When CaTiSi2O7·3H2O (space group P1) is calculated with DFT-r2SCAN, the volume is 9.5 Å³/atom.
We ran r2SCAN+rVV10 on Sr3Ni7Si4 (space group P63/mmc) and found that its volume is 17.0 Å³/atom.
We ran scattering in proportion to the density of states in r2SCAN with spin-orbit coupling on Bi2Ni2ZrMg (space group I-42d) (temperature: 300, doping: 20) and found that its Seebeck coefficient with 10²⁰ electrons per cm³ at 300 K, with scattering in proportion to the density of states is -161 μV/K and its Seebeck coefficient with 10²⁰ holes per cm³ at 300 K, with scattering in proportion to the density of states is 26 μV/K.
We ran DFT-r2SCAN on PdCa2Sr2 (space group P4/mmm) and found that its volume is 40.4 Å³/atom.
We ran r2SCAN+rVV10 on CdLaKAs2 (space group Cmc21) and found that its density is 5.14 g/cm³, its energy above competing phases is 128 meV/atom and its cohesive energy is 3.46 eV/atom.
When Li2CaSiO4 (space group Cm) is calculated with DFT-r2SCAN, the hydrostatic piezoelectric coefficient is 0.8 pC/N, the largest piezoelectric shear coefficient is 36.3 pC/N and the largest coupling of a shear thickness vibration is 20.3 %.
We ran TASK on CuSCN (space group P63mc) and found that its calculated excess of the least direct gap over the band gap in TASK is 0.86 eV.
We ran r2SCAN+rVV10 on CdMoTi2 (space group Fm-3m) and found that its energy of formation is -0.01 eV/atom.
When Cu2BiYS4 (space group P3m1) is calculated with DFT-r2SCAN, the electronic permittivity is 11.11, the lowest optical vibration is 26 cm⁻¹, the highest vibration at Γ, with the longitudinal shift is 352 cm⁻¹ and the frequency of Cu in step with its own copies is 107 cm⁻¹.
When Y2P (space group R-3m) is calculated with anisotropic Eliashberg theory in r2SCAN, the superconducting temperature by anisotropic Eliashberg theory in r2SCAN is 0.0 K.
We ran DFT-r2SCAN on AlGaMg (space group I41/amd) and found that its net moment is 0.00 μB/atom.
When LiBaYTe3 (space group Cmcm) (gap: HSE06, wavelength: 589, thickness: 500) is calculated with r2SCAN with independent particles and HSE06's gap, at long wavelengths, the long-wave refractive index by independent particles is 2.60 and the long-wave birefringence by independent particles is 0.080.
We ran r2SCAN+rVV10, from the Fermi surface on Mo5VK2S6 (space group Pm) and found that its mean plasma frequency is 1.89 eV.
We ran DFT-r2SCAN on LaAlH2 (space group Cmcm) and found that its energy of formation is -0.55 eV/atom.
We ran r2SCAN+rVV10 on Na2CuP (space group Cmcm) and found that its volume is 19.1 Å³/atom. Experiment gives it a volume of 20.05 Å³/atom (diffraction).
We ran HSE06+D3 on Cd2CsBr5 (space group Cmmm) and found that its calculated band gap is 2.30 eV.
When NaKCs (space group P4/nmm) is calculated with r2SCAN+rVV10, the volume is 75.0 Å³/atom.
We ran at 0 K, the Pockels tensor on Cs2CaGeBr6 (space group R-3) and found that its largest clamped Pockels coefficient r is 0.00 pm/V, its clamped n³r over the permittivity along the field in the best direction is 0.00 pm/V and its largest clamped n³r is 0.00 pm/V.
We ran r2SCAN+rVV10 on Rb2BeSe2 (space group Ibam) and found that its volume is 28.8 Å³/atom.
We ran r2SCAN+rVV10 on Be2Li3I7 (space group C2/m) and found that its volume is 30.7 Å³/atom.
We ran DFT-r2SCAN on SnSO4 (space group P21/m) and found that its net moment is 0.00 μB/atom.
We ran PBEsol, for the best-conducting or the mean polarisation on Tl2MgLi (space group Fm-3m) (wavelength: 250, thickness: 10) and found that its energy of the lowest plasmon for the best-conducting or the mean polarisation is 9.95 eV.
We ran DFT-r2SCAN on B1 MgO and found that its volume is 9.3 Å³/atom. In the lab, it shows a volume of 9.34 Å³/atom (296 K, diffraction).
We ran DFT-r2SCAN on PbIn6Te2 (space group I4mm) and found that its energy of formation is -0.05 eV/atom.